Computed values

1. Mg6PtO8 [Fm-3m]: r²SCAN net magnetization 0.00 Bohr magnetons per atom
2. LaSb<sub>3</sub>F<sub>12</sub> [R3m]: r2SCAN+D3 theoretical density 5.17 g/cc
3. EuSeO<sub>3</sub> [R3m]: r²SCAN net magnetization 1.40 Bohr magnetons per atom
4. AlSi<sub>3</sub>As [Cc]: HSEsol net magnetization 0.00 Bohr magnetons per atom
5. GdRh<sub>2</sub>Be<sub>2</sub> [P-3m1]: PBE net magnetization 0.00 Bohr magnetons per atom
6. lithium orthogermanate [P-43m]: r2SCANh net magnetization 0.00 Bohr magnetons per atom
7. SrLa<sub>2</sub>I<sub>6</sub> [Fmmm], without spin polarization: r2SCAN+rVV10 volume 37.0 A^3/atom
8. W<sub>2</sub>CCl<sub>2</sub> [P-3m1]: HSE06 calculated E<sub>gap</sub> 0.93 eV
9. Li<sub>2</sub>EuGeO<sub>4</sub> [I-42m]: r²SCAN theoretical density 5.39 g/cc, cohesive energy (E<sub>coh</sub>) 4.98 eV atom⁻¹
10. Ru<sub>3</sub>SnB [Pm-3m]: PBE formation energy from the elements -0.05 eV atom⁻¹
11. Li<sub>5</sub>CSe<sub>2</sub> [C2/m]: HSE06 calculated E<sub>g</sub> (direct) 3.72 eV
12. K<sub>3</sub>AgTe<sub>2</sub> [R-3c]: r²SCAN volume 42.1 A^3/atom
13. CaNi4Mn3O12 [Im-3]: r²SCAN volume 9.3 A^3/atom
14. rubidium tetrachloroplatinate(II) [P4/mmm]: r2SCAN+rVV10 theoretical density 3.87 g/cc, E<sub>hull</sub> (compound itself excluded from the hull) 28 meV/atom, cohesive energy (E<sub>coh</sub>) 3.49 eV atom⁻¹
15. heterogenite (cobalt(III) oxyhydroxide) [R-3m]: r²SCAN calculated E<sub>gap</sub> 1.68 eV
16. V<sub>5</sub>CoB<sub>12</sub> [P6/mmm]: r²SCAN calculated E<sub>gap</sub> 0.00 eV
17. RbKLaNbO5 [P4/nmm]: HSE06 volume 17.4 A^3/atom
18. SrZn<sub>5</sub> [P6/mmm]: r²SCAN volume 18.2 A^3/atom [lab value: SrZn5 (Pnma): volume 19.59 Å³/atom (diffraction)]
19. YAcF<sub>6</sub> [P2<sub>1</sub>/m]: r2SCAN+rVV10 volume 13.6 A^3/atom
20. Sr8YNi [R-3m]: r²SCAN theoretical density 2.89 g/cc, cohesive energy (E<sub>coh</sub>) 2.37 eV atom⁻¹, density of states at the Fermi energy 0.56 per eV per atom
21. ScCrWO<sub>6</sub> [P4<sub>2</sub>nm]: r²SCAN largest local moment 2.38 μB, spontaneous magnetization 0.00 T, FM stabilisation energy against the most favourable competing order -5.5 meV per magnetic atom
22. CaMgSn [Pnma]: PBE bulk modulus 41 GPa
23. orthorhombic lanthanum yttriate: r²SCAN volume 15.3 A^3/atom
24. ferrous aluminate [I4<sub>1</sub>/amd]: r2SCAN+U formation energy from the elements -2.86 eV atom⁻¹ [lab value: FeAl2O4 (Fd-3m): formation enthalpy -1969 kJ/mol (298 K)]